| compound | symmetry | case | theory | mean atomic volume [Å^3/atom] | experiment |
|---|---|---|---|---|---|
| tetragonal BaAg2GeS4 | I-42m | +3% biaxial strain in the (001) plane | DFT (PBEsol) | 23.3 | unstrained BaAg2GeS4 (I-42m): volume = 23.36 Å³/atom (diffraction) |
| In5PAs2Sb2 | R3m | - | DFT (PBE) | 31.6 | - |
| monoclinic W3ReO12 | Cm | at 5 GPa | BLYP | 14.0 | - |
| orthorhombic BiSc2F9 | Cmmm | - | DFT (PBE) | 19.3 | - |